Compound; Space group; lab value; Theory; Result
cubic stannous telluride; P2_13; SnTe (Fm-3m): volume = 31.11 Å³/atom (diffraction); r²SCAN+rVV10; volume per atom 32.8 A^3/atom
monoclinic vanadium molybdenum oxide (V2Mo2O11); C2/m; -; HSE06; calculated energy gap 1.79 eV
orthorhombic NiCd intermetallic; Cmcm; -; r²SCAN; "mass per unit volume 9.49 g/cm^3; energy above the convex hull of competing phases 144 meV per atom; E_coh 2.74 eV/atom; density of states at the Fermi level 0.55 per eV per atom"
W3Se2S4; Cm; -; vdW-DF3-opt2; sliding barrier ΔE_slide 1.98 meV Å⁻²